formula, space group, case, functional, remark, result, experiment
BaSr₃Co₂Pd₂N₂, "Fmmm, No. 69", -, SG4, doubtful: the cell and its end members may not have kept one structure, Sr₂CoPdN–Ba₂CoPdN mixing energy (P4/mmm endmembers as reference) 7.509 meV per atom, -
MgRhZnGa, "F4̄3m, No. 216", -, LDA, -, formation energy from the elements -0.32 eV per atom, -
rock salt CdO, -, "-2.4% uniaxial strain along [001], other dimensions held", LDA, -, computed band gap 0.00 eV, "unstrained CdO (Fm-3m): optical gap = 2.1 eV (mostly optical data, may exceed electronic gap)"
Pt₈NiAg, "P2/m, No. 10", -, LDA, doubtful: it includes the strain energy of another functional's geometry, formation energy from the elements 0.02 eV per atom, -
Si₃Ge₂Sn, "P3m1, No. 156", -1.6% uniaxial strain along [0001], HSE06, -, mean atomic volume 22.9 Å^3/atom, -
Cs₄Sn₃PbSb₄, "P3m1, No. 156", -2.4% biaxial strain in the (10-10) plane, GW (G0W0@r2SCAN), -, computed smallest direct gap 0.507 eV, -
Nb₂BP, "P6₃/mmc, No. 194", -, PET-OMAD-S (machine-learned potential), -, lowest q = 0 optical phonon frequency ν_opt (minus sign if imaginary) 126.5 cm^-1, -
LuScBiTe, "P1, No. 1", -, optPBE-vdW, -, mean density of states in a window of roughly ±0.4 eV centred on EF 0.589 states/eV per atom; Sc₂BiTe–Lu₂BiTe mixing energy (R3̄m endmembers as reference) -0.484 meV per atom, -
HfZrPtS6, P3m1, -, r2SCAN+D3(BJ), -, unit-cell parameter a 3.608 Å; c 16.91 Å; theoretical density 5.722 g/cm³; avg. NN distance rNN 2.495 Å; d_min(Hf–first shell) 2.535 Å; longest Hf–neighbour distance in the first coordination sphere 2.536 Å, -
Mg₂ZnCd₃S₂Se₄, "P1, No. 1", -, r2SCAN+SOC, doubtful: it includes the strain energy of another functional's geometry, MgCd₂SSe₂–MgZn₂SSe₂ mixing energy (Cmc21 endmembers as reference) 3.475 meV per atom, -
SrTeSO₆, "R3, No. 146", -, MACE-MPA-0+D3(BJ) (machine-learned potential), -, bulk elastic modulus 15 GPa, -
RuAl, "P2/m, No. 10", -, rev-vdW-DF2, -, mean atomic volume 13.9 Å^3/atom, RuAl (Pm-3m): volume = 13.39 Å³/atom (diffraction)
Zr₄AsN₂S, "P6̄m2, No. 187", -, PBEsol, -, lowest q = 0 optical phonon frequency ν_opt (minus sign if imaginary) 107.2 cm^-1; phonon-limited basal-plane resistivity at 300 K 21.50 μΩ·cm; phonon resistivity ρph parallel to c at T = 300 K 37.06 μΩ·cm; dimensionless electron–phonon coupling λel-ph 0.449; electron MFP at 300 K 6.504 nm, -
chalcopyrite BeGeN₂, -, -, PBEsol, -, computed smallest direct gap 3.138 eV, "BeGeN2 (Pmc21): band gap = 4.9 eV (powder, diffuse reflectance)"
NbWIrCu, "Pmm2, No. 25", -, PET-OMat-S (machine-learned potential), -, mean atomic volume 15.2 Å^3/atom, -
InP₃Sb₄, "Cm, No. 8", on the lattice of InB3Sb4, PET-OMat-S (machine-learned potential), -, lowest q = 0 optical phonon frequency ν_opt (minus sign if imaginary) -78.96 cm^-1, -
Ta₄Cr₃RuN₄, "I4mm, No. 107", -, PBEsol, -, formation energy from the elements -0.84 eV per atom, -
Ti2AgAl3, Cmmm, -, HSE12, -, computed band gap 0.00 eV, -
TaMo2AlB8, P6/mmm, -, r2SCAN, -, mean density of states in a window of roughly ±0.4 eV centred on EF 0.295 states/eV per atom, -
Ta3NbGa2B2, Cm, -, PET-OMat-S (machine-learned potential), -, bulk elastic modulus 164 GPa, -
InGa₃Al₄P₈, "R3m, No. 160", -, HSE06, -, computed smallest direct gap 2.255 eV, -
LiZn₂GaMg, "I4̄m2, No. 119", -, PET-MAD-S 1.6 (machine-learned potential), -, lowest q = 0 optical phonon frequency ν_opt (minus sign if imaginary) 79.02 cm^-1, -
RbKBaSrCl₆, "R3, No. 146", -, LDA, -, me* 0.45 mₑ, -
V₂WTa₂, "R3̄m, No. 166", -, r2SCAN, -, electrical resistivity at 300 K 19.5 μΩ·cm, -
B3 BeTe, -, -2.25% uniaxial strain along [110], CAM-B3LYP, -, mean atomic volume 22.1 Å^3/atom, -
BaSrCrTaO₆, "F4̄3m, No. 216", at 2 GPa, MACE-MPA-0 (machine-learned potential), not the ground state; without LO-TO splitting, highest Γ-point phonon frequency 802 cm^-1, -
Fe₃GaAl₂, "P4/mmm, No. 123", -, HSE03, doubtful: it relaxed to a cell whose proportions differ from the given one's by over 8%, mean atomic volume 13.7 Å^3/atom, -
AgInCl₃Br, "P1, No. 1", -, r2SCAN, -, formation energy from the elements -1.04 eV per atom, -
MoCo2, Cmcm, -, MACE-MPA-0 (machine-learned potential), -, mean atomic volume 12.1 Å^3/atom, -
TaW₃, "Immm, No. 71", "+2% biaxial strain in the (001) plane, other dimensions held", r2SCAN, -, mean density of states in a window of roughly ±0.2 eV centred on EF 0.360 states/eV per atom; mean Fermi speed 7.533 10⁵ m/s; E_strain 25.71 meV per atom; mean biaxial stress (tension positive) 11.97 GPa, -
Cd₂ScBiO₆, "R3, No. 146", -, r2SCAN, -, computed band gap 1.66 eV, -
SnGe₆Si, "R3m, No. 160", -, GAM, -, mean atomic volume 25.9 Å^3/atom, -